First-principles data

We ran HSE06 on BN (boron nitride) [Fmm2, No. 42] and found that its calculated band gap is 4.7 eV. As measured, BN (phase not stated) has a band gap of 5.8 eV (298 K). When LaI₃ (lanthanum iodide) [Fm3̄m, No. 225] is calculated with rSCAN, the calculated band gap is 1.5 eV. Experiment gives LaI3 (Cmcm) a band gap of 3.3 eV. We ran r²SCAN on Cs2AgSbCl6 double perovskite [Fm-3m] (+1.2% biaxial strain in the (111) plane) and found that its calculated band gap is 1.6 eV. When NaK [Pm3̄m, No. 221] is calculated with r²SCAN, the calculated band gap is 0.0 eV. We ran PBE on rock-salt LiBr [Fm-3m] and found that its calculated band gap is 4.9 eV. As measured, it has a band gap of 7.6 eV. We ran HSE06@PBE on GaBP₂ [P3m1, No. 156] and found that its calculated band gap is 1.0 eV. When VTi₂CN₂ [I4mm, No. 107] is calculated with PBE+rVV10L, the calculated band gap is 0.0 eV. When zinc-blende beryllium telluride (+0.75% equibiaxial strain in (001)) is calculated with HSE06@PBE, the calculated band gap is 2.5 eV. As measured, unstrained BeTe (F-43m) has a band gap of 2.8 eV. When Mg₂SiO₄ (magnesium orthosilicate) [Fd3̄m, No. 227] is calculated with HSEsol, the calculated band gap is 6.8 eV. When Mg2SiO4 (forsterite, Pnma) is measured, the band gap is 8.7 eV (300 K, normal-incidence specular reflectance). When layered RhLiO₂ is calculated with HSE06@PBE, the calculated band gap is 3.3 eV. When Ta₂ScYO₈ [P2, No. 3] is calculated with HSE06, the calculated band gap is 5.9 eV. We ran r²SCAN on YAuGa [P63/mmc] and found that its calculated band gap is 0.0 eV.